Computed values

r2SCAN+rVV10 gives the (110) surface of MnNi2Zn (Fm-3m) (6.0 Å film) a workfunction of 4.63 eV.
r2SCAN meta-GGA gives Te substituting for As in Ga4P2AsSb (P2221) (1 in 4) (remark: doubtful) a substitution energy E_sub of 1.20 eV.
vdW-DF-cx predicts that Zn substituting for Cu in CuAsO4 (I-4) (1 in 4) (remark: doubtful: it includes the strain energy of another functional's geometry) has a substitution energy E_sub of -1.07 eV.
HSE06 hybrid DFT predicts that the point defect Lu_Y (17-fold site) in monoclinic Y3Ag3Ga8 (C2/m, monoclinic) (1 in 6) has a near-Fermi-level density of states (DOS, window half-width ≈ 0.4 eV) of 0.229 states/eV per atom.
BEEF-vdW gives the (100) surface of YbAu3 (Pmmn) (9.9 Å film) a workfunction of 4.22 eV.
DFT (PBEsol) gives a (110)-oriented orthorhombic V3AsN surface (Cmcm, orthorhombic) (8.8 Å film) a near-Fermi-level density of states (DOS, window half-width ≈ 0.2 eV) of 0.883 states/eV per atom.
HSE06 hybrid DFT predicts that hexagonal Ti4AlSiC2 (P-6m2, hexagonal) has a near-Fermi-level density of states (DOS, window half-width ≈ 0.4 eV) of 0.302 states/eV per atom.
r2SCAN+D3(BJ) gives tetragonal Sr5Bi2O2 (P4/mmm, tetragonal) a theoretical largest gap near EF of 0.980 eV and a theoretical gap between the highest occupied and lowest unoccupied levels of 0.980 eV.
r2SCAN meta-GGA gives tetragonal MgAl2S4 (I-42m, tetragonal) a cell volume per atom of 21.8 Å3/atom. In the lab, MgAl2S4 (Pnma) shows a volume of 19.10 Å³/atom (diffraction).
HISS+SOC gives the (0001) surface of SrAg2S2 (P-3m1) (20.7 Å film) a VBM depth below vacuum of 5.34 eV.
HSE06 hybrid DFT predicts that monoclinic Ba4PdSeI2 (P2/m, monoclinic) has a near-Fermi-level density of states (DOS, window half-width ≈ 0.4 eV) of 0.590 states/eV per atom.
MACE-MPA-0 (machine-learned potential) predicts that monoclinic GeBiSbTe4 (P2_1/m, monoclinic) (remark: doubtful: it includes the strain energy of another functional's geometry) has a ΔH_mix relative to GeBi2Te4 (R-3m) and GeSb2Te4 (R-3m) of 2.345 meV atom⁻¹.
TM gives a neutral Al-on-Yb antisite (20-fold site) in YbCuAl2 (C2/m) (36-atom cell, from the pure elements) (remark: doubtful: it includes the strain energy of another functional's geometry) a ΔEf of 2.50 eV.
r2SCAN meta-GGA gives TlAsTe2 (R3m) an electron effective mass m* of 0.19 m_0.
vdW-DF2 predicts that CsAgCl3 (I4/mmm) has a near-Fermi-level density of states (DOS, window half-width ≈ 0.4 eV) of 0.280 states/eV per atom.
r2SCAN meta-GGA gives the neutral point defect Ni_i in tetragonal SrNi6P2 (P4/mmm, tetragonal) (36-atom cell) a largest displacement of a host atom of 0.255 Å.
HSE06 hybrid DFT predicts that a (110)-oriented orthorhombic Ba2MgBi2 surface (Cmc2_1, orthorhombic) (14.4 Å film) has a VBM depth below vacuum of 3.03 eV.
PET-OMat-S+D3(BJ) (machine-learned potential) predicts that the neutral point defect v_Bi in hexagonal LaAuBi (P6_3/mmc, hexagonal) (36-atom cell, from the pure elements) has a ΔEf of 2.13 eV.
DFT (PBEsol) gives the (11-20) surface of V2RhC (P63/mmc) (7.1 Å film) a near-Fermi-level density of states (DOS, window half-width ≈ 0.2 eV) of 0.913 states/eV per atom.
HSE06 hybrid DFT predicts that the point defect Zr_Fe in tetragonal FeGa3 (P4_2/mnm, tetragonal) (1 in 8) has a theoretical largest gap near EF of 0.536 eV and a theoretical gap between the highest occupied and lowest unoccupied levels of 0.536 eV.
r2SCAN meta-GGA predicts that a (100)-oriented tetragonal FrLiPo surface (P4/nmm, tetragonal) (12.9 Å film) has a conduction band minimum below the vacuum level of 2.12 eV.
r2SCAN+rVV10 predicts that tetragonal Fe6GaAl (P4/mmm, tetragonal) has a near-Fermi-level density of states (DOS, window half-width ≈ 0.4 eV) of 0.437 states/eV per atom, a spin polarisation near the Fermi level of -45.65 % and a highest spin magnetic moment among all atomic sites of 2.572 μ_B.
BEEF-vdW predicts that Sb substituting for Se in Cu3AsSe4 (I-42m) (1 in 16) (remark: doubtful: it includes the strain energy of another functional's geometry) has a substitution energy E_sub of 0.75 eV.
HSE06 hybrid DFT gives a (010)-oriented orthorhombic BaPdCl4 surface (Pbcn, orthorhombic) (12.4 Å film) an average nearest-neighbour interatomic distance of 2.445 Å, a film thickness measured between the outermost atomic centers of 10.61 Å and a minimum distance between any two atoms of 2.308 Å.